Computed values

When In2Al2P3Sb (space group Amm2) is calculated with DFT (r2SCAN), the mean atomic volume is 25 Å^3/atom.
We ran PET-OMAD-S (machine-learned potential) on Hf2Zr2Si4Se3S (space group I4mm) and found that its mean atomic volume is 17 Å^3/atom.
We ran DFT-PBE on SnGe (space group Fmmm) and found that its mean atomic volume is 24 Å^3/atom.
We ran DFT-PBEsol on CdZnSSe (space group R3m) and found that its mean atomic volume is 24 Å^3/atom.
We ran DFT (LDA) on Sc2Ni2Sn (space group P4/mbm) and found that its mean atomic volume is 16 Å^3/atom. Experimentally, it has a volume of 17.00 Å³/atom (diffraction).
When beta′-MgAg is calculated with DFT-PBEsol, the mean atomic volume is 18 Å^3/atom. In experiments on it, the volume is 18.00 Å³/atom (diffraction).
When PdPtGe (space group Pm) is calculated with PET-OMat-S (machine-learned potential), the mean atomic volume is 16 Å^3/atom.
We ran DFT-PBEsol on IrCoGeSi (space group P21) and found that its mean atomic volume is 13 Å^3/atom.
When InAlGaN3 (space group Cc) is calculated with r²SCAN+D3(BJ), the mean atomic volume is 12 Å^3/atom.
When ZrSi2N4 (space group Imma) is calculated with GFN1-xTB (tight binding), the mean atomic volume is 10 Å^3/atom.
We ran Stillinger-Weber (force field) on Zn4Se3S (space group Cm) and found that its mean atomic volume is 22 Å^3/atom.
When Al6PN2As3 (space group P31m) is calculated with DFT-PBE, the mean atomic volume is 18 Å^3/atom.
When HfZrGe2O8 (space group Cm) is calculated with DFT-PBEsol, the mean atomic volume is 13 Å^3/atom.
When Al5GaAs2Sb4 (space group C2) is calculated with PET-OMat-S (machine-learned potential), the mean atomic volume is 28 Å^3/atom.
We ran DFT (r2SCAN) on RbBSe3 (space group P21/c) and found that its mean atomic volume is 28 Å^3/atom. Measurements on RbBSe3 (P21/c) find a volume of 26.77 Å³/atom (diffraction).
When Li2AgAu5 (space group C222) is calculated with DFT-PBE, the mean atomic volume is 17 Å^3/atom.